Simulation summary

Compound & Symmetry & System & Theory & Remark & top zone-centre optical mode [1/cm] & experiment \\
\hline
GeSi7C8 & Pm & - & PET-OMAD-S+D3(BJ) (machine-learned potential) & without LO-TO splitting & 901 & - \\
Cd$_{3}$Mn$_{2}$Te$_{5}$ & R$\bar{3}$m & - & MACE-MPA-0 (machine-learned potential) & not the ground state; without LO-TO splitting & 150 & - \\
WZ GaAs & - & at 0.5 GPa & bond-order (force field) & without LO-TO splitting & 311 & GaAs (P63mc): highest zone-centre phonon 267 cm⁻¹ (nanostructure, Raman scattering at room temperature) \\
LaNi$_{2}$SnSi & I4mm & - & PET-OMat-S (machine-learned potential) & without LO-TO splitting & 327 & - \\
Bi2Se2Te & - & sheet, +2% biaxial strain in its plane & MACE-MPA-0+D3(BJ) (machine-learned potential) & without LO-TO splitting & 193 & - \\
rock-salt LiI & - & - & DFT (r2SCAN) & without LO-TO splitting & 133 & LiI (Fm-3m): highest zone-centre phonon 144 cm⁻¹ (film, far-infrared transmission) \\
Al$_{2}$PAs & P2$_{1}$3 & - & GFN1-xTB (tight binding) & without LO-TO splitting & 403 & - \\
WMoS$_{4}$ & P$\bar{6}$m2 & +1.5% uniaxial strain along [0001], other dimensions held & r2SCAN+D3(BJ) & without LO-TO splitting & 473 & - \\
zinc-blende InAs & - & +4.5% shear strain between [001] and [110] & DFT (PBEsol) & without LO-TO splitting & 212 & unstrained InAs (F-43m): highest zone-centre phonon 221.8 cm⁻¹ (polycrystal, 295 K, micro-Raman) \\
Bi$_{2}$SbS$_{3}$ & P$\bar{3}$m1 & - & PET-OMat-S (machine-learned potential) & without LO-TO splitting & 209 & - \\
LiCoOSe & R3m & at 4.5 GPa & DFT (PBEsol) & without LO-TO splitting & 425 & - \\
Al$_{4}$TeSe$_{2}$S & P3m1 & - & PBE+D3(BJ) & without LO-TO splitting & 460 & - \\
WSSe & - & atomically thin sheet, +0.8% biaxial strain in its plane & GFN1-xTB (tight binding) & without LO-TO splitting & 418 & - \\
Si$_{2}$CO$_{6}$ & C222 & - & DFT (PBE) & without LO-TO splitting & 1234 & - \\
LiScTe$_{2}$ & R$\bar{3}$m & - & PET-OMat-S (machine-learned potential) & without LO-TO splitting & 258 & - \\
RbPbIClBr & Pmmm & - & PET-MAD-S 1.6 (machine-learned potential) & without LO-TO splitting & 139 & - \\